orthorhombic In5Y3 [No. 65] by DFT (r2SCAN) -> n(Y 4d) per atom summed over filled states 2.2, barycentre of the filled part of the Y 4d band referenced to the Fermi energy -1.97 eV, n(In 5s) per atom summed over filled states 1.1, barycentre of the filled part of the In 5s band referenced to the Fermi energy -5.55 eV, n(In 5p) per atom summed over filled states 2.1, barycentre of the filled part of the In 5p band referenced to the Fermi energy -2.58 eV
monoclinic AgCsHfSe3 [No. 11] by r²SCAN+rVV10 -> n(Cs 5p) per atom summed over filled states 6.0, band center ε_5p − E_VBM of occupied Cs states -8.78 eV, n(Ag 4d) per atom summed over filled states 9.8, band center ε_4d − E_VBM of occupied Ag states -4.23 eV, n(Hf 5d) per atom summed over filled states 2.6, n(Se 4p) per atom summed over filled states 4.8
Sr4BiSbBr2 [P2/m] by r²SCAN+rVV10 -> computed VBM–CBM gap 1.10 eV
monoclinic Ba3Ga8Sn3 [No. 12] by DFT (r2SCAN) -> resistivity × MFP, worst axis 29.5 ×10⁻¹⁶ Ω m²
tetragonal AuGa2Ti [No. 123] by DFT (r2SCAN) -> n(Ti 3d) per atom summed over filled states 3.0, barycentre of the filled part of the Ti 3d band referenced to the Fermi energy -1.72 eV, n(Au 5d) per atom summed over filled states 9.5, barycentre of the filled part of the Au 5d band referenced to the Fermi energy -5.41 eV, n(Ga 4s) per atom summed over filled states 1.2, barycentre of the filled part of the Ga 4s band referenced to the Fermi energy -6.78 eV
rhombohedral MgTe [No. 160] by hybrid DFT (HSE06) -> computed smallest direct gap 3.35 eV, computed energy gap including spin-orbit interaction 3.07 eV, computed minimum direct band gap with spin-orbit coupling 3.07 eV; vs experimental value: MgTe (F-43m): band gap = 3.6 eV
orthorhombic AgCs2NbS4 [No. 70] by r²SCAN+rVV10 -> CBM effective mass 2.10 mₑ
rhombohedral AgCl6Ru [No. 148] by DFT (r2SCAN) -> in-plane (ab) electron effective mass 1.9 mₑ, electron effective mass along [001] 1.9 mₑ
TlCr3O8 [C2/m] by r²SCAN+U -> net magnetic moment μ 0.00 μB/atom
YbNi3Ga2 [P6/mmm] by DFT (r2SCAN) -> magnetic polarization J 0.031 T, spin polarization at the Fermi level -57 %
rhombohedral As2ITe [No. 166] by r²SCAN+rVV10 -> electronic density of states N(EF) with SO coupling 0.02 per eV per atom
tetragonal Ca2GeP3Rh4 [No. 115] by DFT (r2SCAN) -> magnitude of CQ(Ge) 56.3 MHz, Ge NQR frequency ν_NQR (highest line) 9.38 MHz